Calculated properties

- ordered WS$_{1.5}$Te$_{0.5}$ [Pmc2$_{1}$], under uniaxial strain of -3.6% in the [100] direction: PBE+D3(BJ) static permittivity 13.6
- LiOH (lithium hydroxide) [R3m]: DFT-r2SCAN static permittivity 7.2
- cubic BaZrO3 [Pm-3m], -1.5% biaxial strain in the (001) plane: DFT-PBE static permittivity 70.3 [experiment: unstrained BaZrO3 (cubic perovskite, Pm-3m): static permittivity = 43]
- Li$_{3}$N (lithium nitride) [P6/mmm], (0001) in-plane biaxial strain of +1%: DFT-PBEsol (remark: doubtful) static permittivity 11.4 [experiment: unstrained Li3N (P6/mmm): static permittivity = 6 (along c, infrared reflectivity)]
- ZnSr$_{2}$N$_{2}$ [I4/mmm], (100) in-plane biaxial strain of +1%: DFT-PBEsol (remark: doubtful) static permittivity 17.8
- CsNa3S2 [C2/m]: DFT-PBEsol static permittivity 9.5
- Mg2ZnO3 [P-3m1], -1.2% uniaxial strain along [0001]: RPBE+D4 static permittivity 14.5
- wurtzite aluminum arsenide, under uniaxial strain of +0.75% in the [1-100] direction: DFT (LDA) static permittivity 11.5 [experiment: unstrained AlAs (F-43m): static permittivity = 10.06 (300 K, derived from the measured refractive index)]